{"formula": "D03 NdMg3", "xc": "r2SCAN+rVV10", "compression modulus [GPa]": 41}
{"formula": "Ag2HgSnSe2S2", "sg": "C2", "xc": "r2SCANh", "ΔHf [eV per atom]": -0.33}
{"formula": "Heusler Ni2HfAl", "sg": "Fm-3m", "xc": "r2SCAN, from the optical spectrum", "plasma frequency of the Drude term [eV]": 4.77}
{"formula": "orthorhombic calcium titanate", "case": "gap: HSE06, wavelength: 589, thickness: 500", "xc": "r²SCAN", "calculated EP at the smallest direct gap [eV]": 0.56}
{"formula": "MnCo", "sg": "Pm-3m", "xc": "r²SCAN", "shear elastic modulus [GPa]": 119, "Young's modulus of elasticity [GPa]": 300}
{"formula": "CuZn2AlS4", "sg": "I-4", "xc": "r²SCAN", "crystallographic density Dx [g/cm3]": 3.83, "E_compound − E_competing phases [meV per atom]": 3, "E_coh per atom [eV per atom]": 3.75}
{"formula": "NdBi2O4Cl", "sg": "P4/mmm", "xc": "Boltzmann equation in r2SCAN", "off-diagonal fraction κOD/κL at room temperature (BTE, r2SCAN) [%]": 3.78, "ratio of largest to smallest principal lattice thermal conductivity at room temperature from the phonon Boltzmann equation at the r²SCAN level": 7.25, "smallest principal value of the lattice thermal conductivity tensor at room temperature from the Boltzmann transport equation with r²SCAN [W/(m·K)]": 1.10, "mean fractional phonon linewidth ⟨Γ/ω⟩ at room temperature from r²SCAN [%]": 3.2, "average κL at room temperature (BTE, r2SCAN) [W/(m·K)]": 5.70}
{"formula": "3R-copper gallium oxide", "xc": "r2SCAN's bands fitted to HSE06's (with spin-orbit coupling)", "SOC-included HSE06 gap of the input bands [eV]": 2.48}
{"formula": "Bi4SnTe7", "sg": "P-3m1", "case": "temperature: 600, bands: hse06, doping: 20", "xc": "Boltzmann transport in two models of scattering (r2SCAN's bands fitted to HSE06's, with spin-orbit coupling)", "two-signed Seebeck coefficient S (T = 600 K) [μV K⁻¹]": -37}
{"formula": "monoclinic HfO2", "sg": "P21/c", "case": "(11-1) surface", "xc": "r²SCAN", "γ_surf [J/m²]": 1.26}
{"formula": "Nb4CoSi", "sg": "P4/mcc", "case": "(112) surface, no spin", "xc": "r²SCAN", "electron work function [eV]": 4.14}
{"formula": "B27 YCu", "xc": "linear response in r2SCAN", "electron-phonon mass enhancement parameter λ": 0.40}
{"formula": "LiV(HAsO4)(AsO4)", "sg": "Pc", "xc": "r2SCAN+U", "max. atomic moment [Bohr magnetons]": 0.78, "magnetization [T]": 0.08, "E(lowest non-FM order) − E(FM) [meV per magnetic atom]": 1}
{"formula": "BaAl12O19", "sg": "P6_3mc", "xc": "HSE", "calculated lowest direct bandgap [eV]": 6.72, "bandgap calculated with spin–orbit coupling (SOC) [eV]": 6.72}
{"formula": "RbGe3As3", "sg": "Pnma", "xc": "perturbation theory (r2SCAN)", "high-frequency dielectric constant used as input to AMSET": 9.0}
{"formula": "InTaS2", "sg": "P-6m2", "xc": "r²SCAN", "crystallographic density Dx [g/cm3]": 7.14, "E_compound − E_competing phases [meV per atom]": -36, "E_coh per atom [eV per atom]": 5.07, "DOS(EF) [per eV per atom]": 0.34}
{"formula": "Fe3Co4Ge", "sg": "Im-3m", "xc": "r²SCAN", "magnetization M [Bohr magnetons per atom]": 1.96}
{"formula": "HfZrP", "sg": "Pnma", "xc": "r²SCAN", "shear elastic modulus [GPa]": 76, "Young's modulus of elasticity [GPa]": 192}
{"formula": "chromium(II,III) fluoride (Cr2F5)", "sg": "C2/c", "xc": "r2SCAN+U+rVV10", "shear elastic modulus [GPa]": 34, "Young's modulus of elasticity [GPa]": 84}
{"formula": "Zr5O2", "sg": "C2/c", "xc": "r²SCAN", "crystallographic density Dx [g/cm3]": 6.77, "E_compound − E_competing phases [meV per atom]": 6, "E_coh per atom [eV per atom]": 6.59, "DOS(EF) [per eV per atom]": 0.34}
{"formula": "double perovskite Ba2ScNbO6", "sg": "Fm-3m", "xc": "HSE", "κL along a at room temperature (HSE06, BTE) [W/(m·K)]": 6.60, "lattice thermal conductivity along the b axis at room temperature from the Boltzmann transport equation with HSE06 [W/(m·K)]": 6.60, "component of the lattice thermal conductivity tensor along c at room temperature (DFT-HSE06, BTE) [W/(m·K)]": 6.60, "MFP below which phonons contribute 50% of κ_lat at room temperature (HSE06, BTE) [nm]": 13.9, "orientation-averaged phonon thermal conductivity at room temperature excluding phonon-isotope scattering (BTE with the HSE06 hybrid functional) [W/(m·K)]": 6.62, "fractional four-phonon scattering rate Γ4/Γ_tot of heat-carrying phonons at room temperature from the HSE06 Boltzmann transport equation (BTE) [%]": 8.8}
{"formula": "cobalt thiogallate (CoGa2S4)", "sg": "I-4", "xc": "r2SCAN+rVV10", "mean atomic volume [A^3/atom]": 20.3}
{"formula": "MnFeB", "sg": "C2/m", "case": "(110) surface", "xc": "r²SCAN", "γ_surf [J/m²]": 2.38}
{"formula": "beta-hafnium molybdate", "sg": "C2/c", "xc": "r2SCANh", "calculated lowest direct bandgap [eV]": 4.28, "bandgap calculated with spin–orbit coupling (SOC) [eV]": 4.20, "crystallographic density Dx [g/cm3]": 5.86, "E_compound − E_competing phases [meV per atom]": -9}
{"formula": "Na3FeO3", "sg": "P21/c", "xc": "r²SCAN", "crystallographic density Dx [g/cm3]": 3.06, "E_compound − E_competing phases [meV per atom]": -10, "E_coh per atom [eV per atom]": 4.02}
{"formula": "Mg2CdO3", "sg": "P-3m1", "xc": "Boltzmann equation in r2SCAN+rVV10", "off-diagonal fraction κOD/κL at room temperature (BTE, r2SCAN) [%]": 3.35, "ratio of largest to smallest principal lattice thermal conductivity at room temperature from the phonon Boltzmann equation at the r²SCAN level": 1.45, "smallest principal value of the lattice thermal conductivity tensor at room temperature from the Boltzmann transport equation with r²SCAN [W/(m·K)]": 8.71, "r2SCAN BTE mode-averaged phonon linewidth normalized by frequency at room temperature [%]": 1.75, "average κL at room temperature (BTE, r2SCAN) [W/(m·K)]": 11.33, "average κ_lat (r2SCAN+vdW, 300 K, grain size 20 nm) [W/(m·K)]": 5.59}
{"formula": "FeCo2", "sg": "P4/mmm", "xc": "r2SCAN, quasi-harmonic to first order", "mean linear thermal expansion coefficient at room temperature from r2SCAN [×10⁻⁶ K⁻¹]": 8.4, "mean αL (r²SCAN, 300–1000 K) [×10⁻⁶ K⁻¹]": 9.1, "r2SCAN Grüneisen parameter γ at room temperature": 1.46, "r2SCAN thermal pressure coefficient at room temperature [MPa/K]": 4.95}
{"formula": "CsNbN2", "sg": "Fd-3m", "xc": "G0W0 from r2SCAN (with r2SCAN's spin-orbit coupling added)", "calculated smallest direct gap from G0W0 with spin-orbit coupling [eV]": 2.68, "calculated minimum direct gap minus fundamental gap from G0W0 with spin-orbit coupling [eV]": 0.00}
{"formula": "Y4MnSe7", "sg": "Cm", "xc": "HSE", "calculated lowest direct bandgap [eV]": 1.81}
{"formula": "zinc-blende cadmium selenide", "sg": "F-43m", "experiment": "CdSe (P63mc): volume 28.05 Å³/atom (diffraction)", "xc": "r2SCAN+rVV10", "mean atomic volume [A^3/atom]": 28.4}
{"formula": "Ca5Ge2N6", "sg": "C2/c", "xc": "r²SCAN", "crystallographic density Dx [g/cm3]": 3.65, "E_compound − E_competing phases [meV per atom]": 14, "E_coh per atom [eV per atom]": 4.53}
{"formula": "RbLuCdTe3", "sg": "Cmcm", "xc": "r2SCAN+rVV10", "crystallographic density Dx [g/cm3]": 6.09, "E_compound − E_competing phases [meV per atom]": 7, "E_coh per atom [eV per atom]": 3.59}